DFT results

Within GGA-PBE, SrPd5 in P6/mmm is found to have a density of states within about 0.2 eV of the Fermi level of 0.861 states/eV per atom. Within GFN1-xTB (tight binding), ZrTi3O8 in Cm (at 10 GPa) is found to have a volume of 11 Å³/atom. T′-neodymium cuprate in I4/mmm (-3% biaxial strain in the (001) plane) was studied in GGA-PBE, where its strain normal to the (001) plane equals 1.840 %. Ga3Al2P2Sb3 in Imm2 was studied in PBE+D3 (remark: without LO-TO splitting), where its highest zone-center phonon frequency equals 417 cm-1. CsPbI2Br perovskite in P4/mmm was studied in GGA-PBEsol (remark: doubtful), where its energy relative to the Pmmm structure equals -11.61 meV/atom. A sheet of SnSe (+1% biaxial strain in its plane) was studied in GGA-PBEsol, where its computed smallest direct gap equals 0.793 eV. Within PET-MAD-S 1.6 (machine-learned potential), MoB2 in P6/mmm (on the lattice of VB2) is found to have a bulk modulus of 457 GPa. In experiments on MoB2 (P6/mmm), the bulk modulus is 317 GPa (powder, synchrotron XRD in a diamond anvil cell to 32.1 GPa). Within GGA-PBEsol, CaMg2Bi2 in P-3m1 (+1% uniaxial strain along [1-100]) is found to have a volume of 30 Å³/atom. Experimentally, unstrained CaMg2Bi2 (P-3m1) has a volume of 29.57 Å³/atom (173 K, diffraction). Mn5Si3 in P63/mcm (-1.5% biaxial strain in the (0001) plane) was studied in GGA-PBEsol, where its computed band gap equals 0.0 eV. When unstrained Mn5Si3 (P63/mcm) is measured, the band gap is 0 eV (metallic, no gap). MnSe in I-4m2 (on the lattice of MnS) was studied in GGA-PBE, where its largest spin moment on one atom equals 3.714 μB. Within WC, Co7Cu in C2/m (+1% uniaxial strain along [001]) is found to have a net magnetic moment of 1.4 μB/atom. WMoSe3Te in P3m1 (-0.75% uniaxial strain along [11-20]) was studied in LDA, where its hole mass (harmonic mean over directions) equals 1.178 m_e.